Computed values

- hexagonal Ir$_2$Mg$_4$GeSi [P-6m2]: r²SCAN calculated energy gap 0.00 eV
- monoclinic GaZnBa [C2/m]: r²SCAN elastic tensor component C$_{11}$ 54.8 GPa, elastic tensor component C$_{12}$ 21.8 GPa, elastic tensor component C$_{13}$ 23.2 GPa, elastic tensor component C$_{22}$ 73.5 GPa, elastic tensor component C$_{23}$ 13.4 GPa, elastic tensor component C$_{33}$ 48.6 GPa
- triclinic C$_{15}$H$_{15}$MnN$_5$O$_4$ [P-1]: r2SCAN+rVV10 E$_{form}$ -0.28 eV atom⁻¹
- orthorhombic Fe$_2$Sr$_3$O$_5$ [Cmmm]: r2SCAN+U largest sphere-integrated spin magnetic moment 3.37 Bohr magnetons; vs lab value: Fe2Sr3O5 (Immm): ordered moment 2.76 μB (for Fe, at 1.4 K, by neutron diffraction, on a powder)